Computed values

Crystal, Symmetry, System, Method, Result, experiment
LiSbSe2, R-3m, -, DFT (PBEsol), lattice constant a 4.006 Å; lattice constant c 19.34 Å, -
Hf3CN2, P-3m1, -, r2SCAN meta-GGA, lattice constant a 3.220 Å; lattice constant c 15.79 Å, -
Cu2SeTe, Pmm2, "Ga substituting for Cu (8-fold site), 1 in 16", PBE+D3(BJ), lattice constant a 3.153 Å; lattice constant b 3.968 Å; lattice constant c 6.354 Å; mean distance from the doped site to its 8 nearest neighbours 2.651 Å; change in volume per atom 2.731 %, -
GaSb₃SeTe₅, "Pm, monoclinic", -, DFT (PBE), lattice constant a 7.396 Å; lattice constant b 4.197 Å; lattice constant c 10.54 Å; density 5.948 g/cm³; mean distance to the nearest neighbour 2.883 Å; β of the conventional cell 100.7 °, -
BiSb₃Te₆, "P1, triclinic", -, r²SCAN+D3(BJ), lattice constant a 4.305 Å; lattice constant b 7.468 Å; lattice constant c 10.67 Å, -
Y₃TlZnP₄, "P-43m, cubic", -, DFT (PBE), lattice constant a 6.488 Å, -
MgIn₂TiN₄, "P-6m2, hexagonal", -, DFT (PBEsol), lattice constant a 3.516 Å; lattice constant c 9.807 Å; density 5.659 g/cm³; mean distance to the nearest neighbour 2.067 Å; shortest distance between two atoms 2.030 Å, -
molybdenum monoboride, "C2/c, monoclinic", -, r2SCAN meta-GGA, lattice constant a 3.151 Å; lattice constant b 8.499 Å; lattice constant c 3.086 Å, -
demicheleite-(Cl) (bismuth sulfochloride), -, -, PBE+D3(BJ), lattice constant a 7.780 Å; lattice constant b 3.988 Å; lattice constant c 9.750 Å; density 6.071 g/cm³; mean distance to the nearest neighbour 2.731 Å; mean distance from S to its 3 nearest neighbours 2.689 Å, "a = 7.75, b = 3.994, c = 9.976 Å (powder X-ray diffraction, on the paper's own axes), density 6.04 g/cm³ (298 K, X-ray)"
ScCo₂, "Fd-3m, cubic", "Zr at the Sc position (Zr(Sc)), 12.5% Zr doping", DFT (PBE), lattice constant a 6.892 Å; mean distance from the doped site to its 16 nearest neighbours 2.891 Å; change in volume per atom 0.057 %, -
Al₂BP₃, "P3m1, trigonal", "Cd at the Al position (Cd(Al)) (site 1 of 2), substituted fraction x = 1/8", r2SCAN meta-GGA, lattice constant a 3.646 Å; lattice constant c 9.267 Å; mean distance from the doped site to its 4 nearest neighbours 2.470 Å; change in volume per atom 1.183 %, -
TiSnS₂Se₂, -, 2D sheet, r2SCAN meta-GGA, lattice constant a 3.614 Å; lattice constant b 6.428 Å; height between the outermost atoms 2.965 Å, -
pyrite-type magnesium ditelluride, -, -, DFT (PBE), lattice constant a 7.105 Å, a = 7.025 Å (diffraction)
VBrCl, "Cm, monoclinic", "Se at the Br position (Se(Br)), substituted fraction x = 1/12", PBE+D3(BJ), lattice constant a 6.036 Å; lattice constant b 3.665 Å; lattice constant c 5.999 Å; mean distance from the doped site to its 3 nearest neighbours 2.467 Å; change in volume per atom -0.618 %, -
Nb2O5, Pbam, -, r2SCAN meta-GGA, lattice constant a 5.493 Å; lattice constant b 12.36 Å; lattice constant c 3.546 Å, -
PbSO3, P21/m, -, DFT (PBEsol), lattice constant a 4.474 Å; lattice constant b 5.319 Å; lattice constant c 6.316 Å, "a = 4.542, b = 5.333, c = 6.413 Å (single crystal, X-ray diffraction, on the paper's own axes)"
ZrSSe, P3m1, -, r²SCAN+D3(BJ), lattice constant a 3.729 Å; lattice constant c 18.03 Å, -
Ta3NbO10, Amm2, "N substituting for O (site 3 of 6), 1 in 20", DFT (PBEsol), lattice constant a 7.168 Å; lattice constant b 7.183 Å; lattice constant c 9.527 Å; mean distance from the doped site to its 2 nearest neighbours 1.961 Å; change in volume per atom 1.644 %, -
AgZn₂InSe₄, "Fmm2, orthorhombic", -, DFT (PBEsol), lattice constant a 8.228 Å; lattice constant b 8.231 Å; lattice constant c 11.66 Å; density 5.630 g/cm³; mean distance to the nearest neighbour 2.490 Å; mean distance from Ag to its 4 nearest neighbours 2.586 Å, -
Cu₃Co₃S₄Se₂, "P3m1, trigonal", "Cl at the Se position (Cl(Se)) (3-fold site), 16.7% Cl doping", rVV10, lattice constant a 3.677 Å; lattice constant c 17.71 Å; mean distance from the doped site to its 3 nearest neighbours 2.303 Å; change in volume per atom 1.012 %, -
AgCuS, Cmcm, "Zn substituting for Cu, 25% Zn", DFT (PBE), lattice constant a 3.949 Å; lattice constant b 6.754 Å; lattice constant c 8.947 Å; mean distance from the doped site to its 3 nearest neighbours 2.380 Å; change in volume per atom 2.992 %, -
cubic perovskite barium zirconate, -, -, r2SCAN meta-GGA, lattice constant a 4.206 Å, "a = 4.195 Å (cubic perovskite, powder, XRD Rietveld refinement)"
CdHgTe₂, "P3m1, trigonal", -, DFT-LDA, lattice constant a 4.548 Å; lattice constant c 7.458 Å; density 7.063 g/cm³; mean distance to the nearest neighbour 2.787 Å; shortest distance between two atoms 2.783 Å, -
LiAg3O2, Ibam, -, DFT (PBE), lattice constant a 6.071 Å; lattice constant b 10.00 Å; lattice constant c 5.736 Å; density 6.912 g/cm³; mean distance to the nearest neighbour 2.099 Å; mean distance from Ag to its 2 nearest neighbours 2.146 Å, "a = 5.974, b = 9.945, c = 5.694 Å (diffraction, on the paper's own axes), density 7.04 g/cm³"